## SnPbSTe(11-20) slab (#160), film 6.6 angstroms in thickness
HSEsol results
calculated minimum vertical band gap: 1.082 eV

## ordered Ge0.5Sn0.25Si0.25O2 (#71)
SevenNet-l3i5+D3(BJ) (machine-learned potential) results
isotropic shear modulus μ (Hill approximation): 111.7 GPa
Young's modulus (Voigt–Reuss–Hill average): 284.5 GPa
highest phonon frequency at q = 0 for the cell used in the calculation: 861.5 1/cm
enthalpy of mixing ΔH_mix from the Cmmm end members GeSiO4 and GeSnO4: 48.37 meV atom⁻¹

## MgO (Fm-3m)
PBEsol+D3(BJ) results
calculated energy band gap: 4.67 eV
expt.: band gap = 7.7 eV (direct, optical)

## NbMoS4, bismuth-for-molybdenum substitution in a sheet, -1% in-plane biaxial strain, 16.7% Bi doping
DFT (PBE) results
workfunction: 5.87 eV

## Co3NiSi8 (#65), neutral antisite nickel on the cobalt sublattice (site 1 of 2), 24 atoms/cell
RPBE results
electronic DOS in a window of about ±0.4 eV centered on the Fermi energy: 0.217 states/eV per atom

## Pd2BiSb(11-20) slab (#187), film 4.2 angstroms in thickness
DFT (PBE) results
electronic DOS in a window of about ±0.2 eV centered on the Fermi energy: 0.575 states/eV per atom

## MoAlSi (P3212)
PET-MAD-S 1.6 (machine-learned potential) results
formation enthalpy: -0.44 eV/atom

## ordered Hf0.5Ti0.5Si(010) slab (#26), film 5.1 angstroms in thickness
DFT (PBEsol) results
specific surface energy: 2.58 J m⁻²

## hexagonal La2O3 (#164), barium-for-lanthanum substitution, sublattice concentration 1/12
DFT (PBE) results
lattice parameter a: 3.967 Å
cell parameter along the c axis: 6.211 Å
average distance from the dopant site to its 7 nearest neighbors: 2.738 Å
relative change in volume per atom: 1.953 %

## Be6P2BiAs (#42)
DFT (PBEsol) results
V/N: 14.9 Å³ per atom

## ZrPtGe(110) slab (#216), film 8.7 angstroms in thickness
WC results
CBM depth below vacuum: 3.60 eV

## CdZn2O3 (#156), aluminum-for-cadmium substitution, sublattice concentration 1/4
DFT (PBE) results
energy of substitution: -4.66 eV

## reidite (ZrSiO4), hafnium-for-zirconium substitution, sublattice concentration 1/4
DFT (PBEsol) results
remark: doubtful
energy of substitution: -0.36 eV

## NbSSe (#160), 2D slab, 2-layer
DFT-LDA results
electronic DOS in a window of about ±0.2 eV centered on the Fermi energy: 0.907 states/eV per atom

## InGaAsSb (R3m), (11-20) surface, 8.5 Å film
DFT-LDA results
ionization potential (IP): 4.93 eV

## Cs2Mg2Br3I3 (P-6m2), Al substituting for Mg, 1 in 6
DFT (PBEsol) results
calculated largest spacing between adjacent energy levels near the Fermi level: 2.149 eV
calculated energy gap between occupied and unoccupied states: 0.333 eV

## Pt2NiPd2 (#8)
DFT (PBEsol) results
calculated energy band gap: 0.00 eV

## orthorhombic TiNiSi (Pnma), (001) surface, 14.1 Å film
DFT (PBE) results
workfunction: 3.87 eV

## Rb4Cl3F (#221)
SevenNet-0 (machine-learned potential) results
remark: doubtful: the cell and its end members may not have kept one structure
enthalpy of mixing ΔH_mix from the Fm-3m end members RbF and RbCl: 57.91 meV atom⁻¹

## ordered Hf0.5Zr0.5NF (#115)
DFT (PBE) results
calculated largest spacing between adjacent energy levels near the Fermi level: 3.454 eV
calculated energy gap between occupied and unoccupied states: 3.454 eV

## alpha-cristobalite GeO2(001) slab (#92), film 10.8 angstroms in thickness
r2SCAN meta-GGA results
calculated energy band gap: 2.81 eV
expt.: bulk GeO2 (rutile, P42/mnm): band gap = 4.6 eV (single crystal, spectroscopic ellipsometry)

## Ba2BiTaO6 (C2/m), (010) surface, 6.1 Å film
DFT (PBE) results
CBM depth below vacuum: 2.27 eV

## Ba2HfZrSO5 (Imma)
DFT-LDA results
remark: doubtful: it includes the strain energy of another functional's geometry
formation enthalpy: -3.46 eV/atom

## HfZrSnSe6, neutral hafnium-site vacancy in a sheet, 36-site supercell, all Δμ = 0 relative to the elemental phases
DFT (PBEsol) results
E_form: 7.24 eV

## VPtSe2Te2 (Cm)
optB88-vdW results
magnetic moment: 0.16 Bohr magnetons per atom

## LaB6 (#221), neutral lanthanum self-interstitial, 28 atoms/cell
DFT-LDA results
electronic DOS in a window of about ±0.4 eV centered on the Fermi energy: 0.232 states/eV per atom

## ordered Hf0.8Ti0.2Se2 (#12), 2D slab, 1 layer thick
PBE+D3(BJ) results
formation enthalpy: -1.17 eV/atom

## Ni(110) slab (#225), film 9.8 angstroms in thickness
DFT (PBE) results
workfunction: 4.48 eV
expt.: work function = 5.04 eV (fcc, single crystal, (110) face, photoemission)

## half-Heusler ScPdSb, titanium-for-scandium substitution, sublattice concentration 1/8
optB88-vdW results
remark: doubtful
cell spin magnetic moment: 0.333 μB
highest spin magnetic moment among all atomic sites: 0.214 μB

## TiV4Si3(101) slab (#140), film 6.3 angstroms in thickness
DFT (PBE) results
workfunction: 4.03 eV

## RuFeS4 (#10), biaxially strained by +1.5% in the ordered crystal's own (010) plane
HSE06 hybrid DFT results
calculated largest spacing between adjacent energy levels near the Fermi level: 1.832 eV
calculated energy gap between occupied and unoccupied states: 1.832 eV

## wurtzite ZnTe(11-20) slab (#186), film 4.3 angstroms in thickness
DFT (PBE) results
ionization potential (IP): 5.63 eV
expt.: ZnTe (phase not stated): ionisation energy = 5.76 eV (photothreshold)